compound, symmetry, case, experiment, method, remark, result
orthorhombic HfTiSi2, "Pmn2_1, #31", "(100) face, 7.4 Å thick film", -, RPBE, -, work function φ 3.4 eV
tetragonal NiAl4, "I4/m, #87", "(110) face, 8.6 Å thick film", -, DFT-PBEsol, -, "near-Fermi-level density of states (DOS, window half-width ≈ 0.2 eV) 0.438 states/eV per atom"
rhombohedral CNH6F, "R3m, #160", "2D form, 3-layer", -, r2SCAN+D3(BJ), doubtful, valence band maximum below the vacuum level 8.2 eV
monoclinic CoNi3Si4, "Pm, #6", "cobalt-site iron, at a (100) biaxial strain of +2% (ordered structure's axes), site fraction 1/4", -, DFT (LDA), -, "near-Fermi-level density of states (DOS, window half-width ≈ 0.4 eV) 0.326 states/eV per atom"
MgCePd, P-62m, "In substituting for Pd (9-fold site), 1 in 9", -, DFT-PBEsol, -, "near-Fermi-level density of states (DOS, window half-width ≈ 0.4 eV) 3.188 states/eV per atom; near-E_F spin polarization 48.36 %; net spin magnetic moment per cell 6.996 μB; maximum local spin moment 0.681 μB"
trigonal Hf2TiCN2, "P-3m1, #164", "(10-10) face, 8.3 Å thick film", -, DFT-PBE, -, surface formation energy 2.7 J/m2
monoclinic Ge2SiN4, "Pm, #6", -, -, HSE06@PBE, -, theoretical band gap 4.4 eV
CuTe2Cl, P21/c, "sheet, 2 layers", -, PBE+D3(BJ), -, electron effective mass 2.68 mₑ
MoC, P63/mmc, "Sn substituting for Mo, 1 in 18", -, DFT-PBE, doubtful: it includes the strain energy of another functional's geometry, ΔE_sub 4.7 eV
zinc-blende AlSb, -, "(110) face, 10.9 Å thick film", "electron affinity = 3.65 eV (single crystal, (110) face, photoelectric threshold minus gap)", DFT-PBE, -, electron affinity χ 4.3 eV
monoclinic SnSi3CGe3, "Cm, #8", "(010) face, 11.4 Å thick film", -, DFT-HSE06, doubtful, work function φ 4.4 eV
MgCdZn2Se4, Cm, -, -, DFT-PBEsol, -, average nearest-neighbor distance around Se (CN = 4) 2.522 angstrom
monoclinic CoPd3Ni2, "C2/m, #12", "(100) face, 19.2 Å thick film", -, DFT (LDA), -, average nearest-neighbour interatomic distance 2.520 angstrom; film thickness measured between the outermost atomic centers 17.26 angstrom; smallest interatomic separation 2.447 angstrom
6H-SiC, "P6_3mc, #186", "carbon-site nitrogen (site 2 of 3), 4.17% N substitution", "undoped SiC (6H, P63mc): band gap = 3.0 eV (UV-Vis-NIR transmission)", DFT-PBEsol, -, theoretical maximum gap around the Fermi energy 1.236 eV; theoretical gap between the highest occupied and lowest unoccupied levels 0.000 eV
monoclinic Be2BrCl3, "Cm, #8", -, -, rev-vdW-DF2, -, m_h* (harmonic average over directions) 3.321 mₑ; Hill shear modulus 7.61 GPa; Hill Young's modulus E_H 19.04 GPa; Γ-point frequency of the computational cell's topmost phonon branch 658.3 1/cm; mixing energy relative to BeBr2 and BeCl2 in the Ibam structure 2.785 meV/atom; ν_H 0.251
orthorhombic Hf2ZrTiN4, "Pmmm, #47", "nitrogen-site carbon (next to 4 Hf and 2 Ti), 12.5% C substitution", -, DFT-PBE, -, "near-Fermi-level density of states (DOS, window half-width ≈ 0.4 eV) 0.311 states/eV per atom"